Computed values

| Crystal | Symmetry | System | Method | Remark | Result | lab value |
|---|---|---|---|---|---|---|
| C1 Ge1 Si1 Sn1 | Pmm2 | at 8 GPa | rev-vdW-DF2 | - | average volume per atom 17.3 Å^3/atom | - |
| Li5 N2 Sc1 Te1 | P4/mmm | - | rSCAN | doubtful | electronic DOS in a window of about ±0.2 eV centered on the Fermi energy 0.044 states/eV per atom | - |
| In3GaSe2S2 | R3m | +0.8% biaxial strain in the (0001) plane | r2SCAN+D3(BJ) | - | energy difference ΔE with respect to the unstrained lattice 1.021 meV/atom; ⟨σ$_∥$⟩ (tension positive) 0.779 GPa | - |
| Ge2 Ni2 Sr1 | I4/mmm | - | GGA-PBEsol | - | E$_f$ -0.55 eV atom⁻¹ | - |
| ordered Ga$_2$S$_{1.5}$Te$_{1.5}$ | Immm | - | r²SCAN | - | average volume per atom 22.3 Å^3/atom | - |
| ordered PbS$_{0.5}$Se$_{0.5}$ | Amm2 | - | rev-vdW-DF2 | - | lattice constant a 4.389 angstrom; unit cell dimension b 4.215 angstrom; cell length c 11.84 angstrom; mass per unit volume 7.969 g/cm^3; average nearest-neighbour interatomic distance 2.779 angstrom; minimum pair distance r$_{min}$ around Pb sites 2.711 angstrom | - |
| Fe1 Ir2 Ni1 | P4/mmm | - | revPBE | not the ground state | electronic DOS in a window of about ±0.2 eV centered on the Fermi energy 1.217 states/eV per atom; ⟨v$_F$⟩ 3.160 10⁵ m/s; spin polarization near the Fermi level 21.05 %; maximum atom-resolved spin moment 2.646 μ_B | - |
| ordered Ge$_{1.5}$Si$_{1.5}$N$_4$ | C2 | +2.4% biaxial strain in the (010) plane | PBE+D3(BJ) | - | CBM effective mass 0.34 m_0 | - |
| LT-TiPtGe | - | +1.6% biaxial strain in the (001) plane | GGA-PBEsol | - | mass per unit volume 9.986 g/cm^3; average nearest-neighbour interatomic distance 2.574 angstrom; shortest bond length from Pt to its first coordination sphere 2.574 angstrom; largest Pt–ligand distance in the first coordination shell 2.574 angstrom; ε$_{zz}$ (z normal to the (001) plane) -1.914 % | - |
| Pb2HfTiS6 | Pmm2 | at 2 GPa | GGA-PBE | doubtful | harmonic average of the effective mass of holes over crystal directions 0.646 m_0 | - |
| In3GaSb4 | P-43m | - | GGA-PBE | doubtful | Vickers hardness H$_V$ from an empirical formula 2.759 GPa; aggregate compressional wave velocity V$_P$ 3.418 km s⁻¹; transverse wave speed c$_T$ in a polycrystalline solid 1.844 km s⁻¹; θ$_D$ from elastic constants 187.7 K | - |
| tungsten digermanide (WGe$_2$) | I4/mmm | - | MS2 | - | average volume per atom 14.8 Å^3/atom | - |
| Al1 Nb1 O6 Pb2 | P4/mmm | - | GGA-PBEsol | - | harmonic average of the effective mass of holes over crystal directions 0.442 m_0 | - |
| Ba2CaOsO6 | Fm-3m | +1% biaxial strain in the (111) plane | revTPSS | not the ground state | electronic DOS in a window of about ±0.2 eV centered on the Fermi energy 0.457 states/eV per atom; spin polarization near the Fermi level 85.67 %; maximum atom-resolved spin moment 1.289 μ_B | - |
| ordered PbHf$_{0.5}$Ti$_{0.5}$O$_3$ | P4mm | - | PBE0 | - | computed smallest valence-to-conduction band gap at the same k-point 3.947 eV | - |
| lithium metaniobate (LiNbO$_3$) | C2/m | - | HSE06@PBE | - | computed smallest valence-to-conduction band gap at the same k-point 5.734 eV | LiNbO3 (R3c): smallest direct gap = 3.8 eV (single crystal, optical absorption) |
| Cu2 In1 O4 Sc1 | P$\bar{3}$m1 | - | GGA-PBE | - | CBM effective mass 0.48 m_0 | - |
| MgAl2S4 | Fd-3m | - | SevenNet-0+D3(BJ) (machine-learned potential) | - | lowest Γ-point phonon frequency excluding acoustic modes (imaginary reported as negative) 119.2 cm⁻¹ | - |
| ordered Sn$_{0.1}$Si$_{0.9}$ | Imm2 | - | PBE0@PBE | doubtful: the step to a band edge, which was taken from another method's bands, may not hold here | computed band gap 1.34 eV | - |
| Ga2 O6 Sr1 Ti1 | P4/mmm | - | HSE06 | - | computed smallest valence-to-conduction band gap at the same k-point 1.655 eV | - |
| CuAu-ordered GaP$_{0.5}$As$_{0.5}$ | - | - | GFN1-xTB (tight binding) | - | average volume per atom 23.2 Å^3/atom | - |
| GaBP2 | P-4m2 | - | GGA-PBE | - | bulk modulus B 109 GPa | - |
| titanium(IV) carbide (TiC) | P3m1 | - | GFN1-xTB (tight binding) | - | average volume per atom 11.2 Å^3/atom | TiC (Fm-3m): volume = 10.13 Å³/atom (diffraction) |
| ordered Ga$_{0.5}$Al$_{0.5}$As$_{0.5}$Sb$_{0.5}$ | Pm | - | SevenNet-0 (machine-learned potential) | - | bulk modulus B 49 GPa | - |
| germanium(II) telluride (GeTe) | P6$_3$/mmc | - | PET-OMat-S (machine-learned potential) | doubtful: it includes the strain energy of another functional's geometry | E$_f$ -0.04 eV atom⁻¹ | GeTe (R3m): formation enthalpy = -33.4 kJ/mol (298 K) |
| C1 Ge1 Pb1 Si1 | R3m | - | GGA-PBE | - | density of states at the Fermi energy 0.084 states/eV per atom | - |
| NbW2S5Se | - | sheet | GGA-PBE | - | lattice constant a 3.273 angstrom; unit cell dimension b 17.02 angstrom; average nearest-neighbour interatomic distance 2.436 angstrom; thickness between the outermost atoms 3.294 angstrom; shortest bond length from S to its first coordination sphere 2.411 angstrom; largest S–ligand distance in the first coordination shell 2.484 angstrom | - |
| TiWO5 | Pmn21 | - | MACE-MPA-0 (machine-learned potential) | without LO-TO splitting | highest phonon wavenumber at q = 0 (without LO–TO splitting) 880 cm⁻¹ | - |
| ordered Cd$_{0.5}$Hg$_{0.5}$Se$_{0.5}$Te$_{0.5}$ | P3m1 | +4.5% shear strain between [0001] and [11-20] | r²SCAN | - | average nearest-neighbour interatomic distance 2.710 angstrom; shortest bond length from Cd to its first coordination sphere 2.658 angstrom; largest Cd–ligand distance in the first coordination shell 2.813 angstrom | - |
| SrHg2Si2 | I4/mmm | - | r²SCAN | - | E$_f$ -0.19 eV atom⁻¹ | - |
| C1 Hf1 V1 | P3m1 | on the lattice of TaVC | r²SCAN | - | electronic DOS in a window of about ±0.2 eV centered on the Fermi energy 0.920 states/eV per atom; ⟨v$_F$⟩ 2.741 10⁵ m/s | - |
| ordered PbZnS$_{1.5}$Se$_{0.5}$ | P3m1 | on the lattice of Cd2Zn2S3Se | GLLB-SC | - | harmonic average of the effective mass of holes over crystal directions 1.002 m_0 | - |